First-principles data

BaCaGa₄O₈ in Imm2 by PET-OMAD-S (machine-learned potential) => cell volume per atom 14 Å³/atom [experiment: volume 14.01 Å³/atom (293 K, diffraction)]
WMoSe₃Te in P3m1, uniaxial strain ∥ [0001]: -0.8% by PBE+D3(BJ) => cell volume per atom 21 Å³/atom
BaSnZr2O6 in Amm2 by SevenNet-l3i5 (machine-learned potential) => cell volume per atom 15 Å³/atom
AuInSi in I4mm by PW91 => cell volume per atom 21 Å³/atom
hcp elemental tantalum in P6₃/mmc by DFT (LDA) => cell volume per atom 18 Å³/atom [experiment: Ta (P-421m): volume 18.34 Å³/atom (diffraction)]
Cu₇Zn in P2/m by DFT-PBE => cell volume per atom 12 Å³/atom
Nb₃Se₄ in P6₃/m by PET-MAD-S 1.6 (machine-learned potential) => cell volume per atom 22 Å³/atom [experiment: volume 21.48 Å³/atom (diffraction)]
LiGaO2 in P3m1 by DFT-PBE => cell volume per atom 11 Å³/atom [experiment: LiGaO2 (Pna21): volume 10.75 Å³/atom (diffraction)]
indium monoarsenide (InAs), ε_biax = +3% in the (110) plane by GFN1-xTB (tight binding) => cell volume per atom 29 Å³/atom [experiment: unstrained InAs (F-43m): volume 27.79 Å³/atom (diffraction)]
B2 MgAu in Pm-3m by PET-OMat-S (machine-learned potential) => cell volume per atom 18 Å³/atom [experiment: volume 17.48 Å³/atom (diffraction)]
NaCl-type cadmium monosulfide by DFT-PBE => cell volume per atom 21 Å³/atom [experiment: CdS (F-43m): volume 24.81 Å³/atom (diffraction)]
15R-SiC in R3m, -1.5% biaxial strain in the (0001) plane by Tersoff (force field) => cell volume per atom 10 Å³/atom [experiment: unstrained SiC (P3m1): volume 10.34 Å³/atom (diffraction)]